According to HSE06+D3(BJ), C18H14O2S2 (#2) (at 1 GPa) has a calculated energy gap of 1.41 eV.

According to N12, C10H8As3O6V (#5) has a calculated energy gap of 1.79 eV.

According to SG4, Li2BeSnSe4 (#82) (at 1 GPa) has a calculated energy gap of 1.89 eV.

At the LDA (VWN) level, Mg2HgMnTe4 (#156) (remark: not the ground state) shows a calculated energy gap of 0.23 eV.

According to rev-vdW-DF2, W2MoSe6 (#187) (-1.5% biaxial strain in the (0001) plane) has a calculated energy gap of 1.01 eV.

At the MS2 level, YGaN2 (P-3m1) shows a calculated energy gap of 0.55 eV.

At the GLLB-SC level, scheelite-type YVO4 (-2.4% biaxial strain in the (100) plane) shows a calculated energy gap of 4.58 eV. In experiments on unstrained YVO4 (zircon, I41/amd), the band gap is 3.8 eV (single crystal, optical absorption and reflectance).

At the hybrid DFT (HSE06) level, TaPd6Al (#123) shows a calculated energy gap of 0.00 eV.

At the hybrid DFT (HSE06) level, LuSeO3F (#2) (-1.5% biaxial strain in the (001) plane) shows a calculated energy gap of 5.56 eV.

According to DFT-LDA, TiFeSi2 (#225) (on the lattice of MnFeSi2) has a calculated energy gap of 0.00 eV.

At the v2-sregTM level, H6VO3F3 (#160) (at 1.5 GPa) shows a calculated energy gap of 1.16 eV.

According to hybrid DFT (HSE06), Chevrel-phase Mo3Te4 has a calculated energy gap of 0.00 eV. Experiment gives Mo3Te4 (R-3) a band gap of 0 eV (hR15, a metal, no gap).